Simulation summary

Cs₂Ca₂H₂Cl₃F (Fmmm) by TM -> theoretical energy band gap 3.49 eV
MnNi₆Zn (P4/mmm) by N12 -> D(E) averaged from about 0.2 eV below to about 0.2 eV above EF 1.097 states/eV per atom, spin polarization around the Fermi energy -17.70 %, maximum atom-resolved spin moment 2.953 μ_B, magnetocrystalline anisotropy energy (positive for an easy axis) 0.017 meV per atom, E_MCA/V (easy axis positive) 0.259 MJ/m³, orbital part of the moment on the most strongly magnetic element 0.015 μ_B
TaWCo₃Cu (R3m) by r²SCAN+rVV10 -> total magnetic moment per atom 1.05 Bohr magnetons per atom
Co₃AuIn₅Sn₃ (Cm) by r2SCAN -> D(E) averaged from about 0.4 eV below to about 0.4 eV above EF 0.617 states/eV per atom
Pt2PdMn3 (P3m1), spins ferromagnetic by vdW-DF-C09 -> D(E) averaged from about 0.4 eV below to about 0.4 eV above EF 1.251 states/eV per atom, spin polarization around the Fermi energy 21.68 %, maximum atom-resolved spin moment 3.593 μ_B
CaCdC₂O₆ (R3̄) by rVV10 -> me* 0.78 mₑ
tetragonal YNbO₄, biaxially strained by -1% in the (001) plane by r2SCAN -> median optical transition energy 8.658 eV, elastic strain energy 2.998 meV per atom, average in-plane normal stress (+ tensile, − compressive) -3.606 GPa
LaNbB4 (P6/mmm) by PBEsol -> density 6.952 g cm⁻³, mean NN distance 2.091 Å, lattice constant a 3.133 Å, c 7.729 Å, ⟨d⟩ from the La site to its 12 NNs 2.867 Å
PrSCl (P4/nmm), [110], [001] shear strain component = +3.6% by PBEsol+SOC -> theoretical energy band gap 0.00 eV
CaWO4 (R-3m) by r2SCAN -> cell volume per atom 11.3 Å3/atom; vs experiment: CaWO4 (I41/a): volume = 13.04 Å³/atom (298 K, diffraction)
tetragonal TlInTe₂ (I4/mcm), biaxially strained by -3% in the (100) plane by GW (G0W0 from PBE) -> theoretical energy band gap 1.14 eV; vs experiment: unstrained TlInTe2 (I4/mcm): band gap = 0.86 eV (indirect)
BaSrHfS₄ (Cmmm), biaxially strained by -0.5% in the (001) plane by r²SCAN+SOC -> cell volume per atom 26.6 Å3/atom